Computed values

| formula | symmetry | system | theory | remark | result | experimental value |
|---|---|---|---|---|---|---|
| YbPt5 | Cm | - | rVV10 | - | mean density of states in a window of roughly ±0.4 eV centred on E_F 3.029 states/eV per atom | - |
| Ca₆Fe₂O | Fm3̄m, cubic | - | PET-OMat-S (machine-learned potential) | without LO-TO splitting | top zone-centre optical mode 291 cm⁻¹ | - |
| Ta₂Mn₃Al | P4/mmm, tetragonal | - | LDA+SOC | - | magnetic moment per atom 0.24 μ_B/atom | - |
| L12 Fe₃Ge | - | - | LDA | - | mean density of states in a window of roughly ±0.2 eV centred on E_F 1.174 states/eV per atom; mean Fermi speed 1.862 10⁵ m/s; spin polarisation near the Fermi level -41.88 %; largest single-site spin moment (m_max) 1.845 μB | ordered moment 2.2 μB (for Fe, by magnetisation measurements) |
| NaTlZn₂P₂ | P3̄m1, trigonal | - | LDA | doubtful: it includes the strain energy of another functional's geometry | ΔE_f -0.15 eV per atom | - |
| Ag₂HgGeSeTe₃ | P1, triclinic | - | r2SCAN | - | average volume per atom 30.7 Å3/atom | - |
| Au₂In₂Sb | P3m1, trigonal | at 1 gigapascals | HSE06 | - | mean density of states in a window of roughly ±0.2 eV centred on E_F 0.324 states/eV per atom | - |
| K₂MgIBr₃ | Immm, orthorhombic | at 1.5 gigapascals | SCAN0 | - | calculated VBM–CBM gap 5.84 eV | - |
| Fe₇Al | I4/mmm, tetragonal | - | PBEsol | - | unit-cell parameter a 3.956 Å; c-axis lattice parameter 11.32 Å; crystallographic density D_x 7.837 g/cc; average nearest-neighbor distance ⟨d_NN⟩ 2.409 Å; shortest Fe–neighbor distance in the first coordination shell 2.390 Å; first-shell Fe bond distance (max.) 2.948 Å | - |
| Fe₅Pd₆Ge | Immm, orthorhombic | - | SOGGA11 | doubtful: it includes the strain energy of another functional's geometry | ΔE_f -0.17 eV per atom | - |
| U₂BiN₂ | I4/mmm, tetragonal | ε_biax = +1.6% in the (001) plane | MACE-MPA-0 (machine-learned potential) | - | strain energy per atom 5.458 meV atom⁻¹; average in-plane stress (tensile positive) 2.808 GPa | - |
| Ti₃Mo₂ | R3̄m, rhombohedral | - | LDA | - | mean density of states in a window of roughly ±0.2 eV centred on E_F 1.297 states/eV per atom | - |
| Mg₆RhPt₅ | Cmmm, orthorhombic | -3% axial strain in the [010] direction | r2SCAN | - | unit-cell parameter a 4.276 Å; lattice parameter b 12.60 Å; c-axis lattice parameter 6.775 Å; crystallographic density D_x 11.14 g/cc; average nearest-neighbor distance ⟨d_NN⟩ 2.686 Å; shortest Mg–neighbor distance in the first coordination shell 2.676 Å | - |
| CrRhNi₂ | F222, orthorhombic | ε_biax = +1.2% in the (001) plane | r2SCAN | doubtful | unit-cell parameter a 5.170 Å; lattice parameter b 5.171 Å; c-axis lattice parameter 7.227 Å; crystallographic density D_x 9.361 g/cc; average nearest-neighbor distance ⟨d_NN⟩ 2.570 Å; shortest Cr–neighbor distance in the first coordination shell 2.570 Å | - |
| Sr₃Mg₂Ag₂As₄ | P3̄m1, trigonal | - | rSCAN | - | average volume per atom 25.1 Å3/atom | - |
| SrPbMgH₆ | P3m1, trigonal | at the lattice parameters of BaSrMgH₆ | HSE06 | - | bulk elastic modulus 21 GPa | - |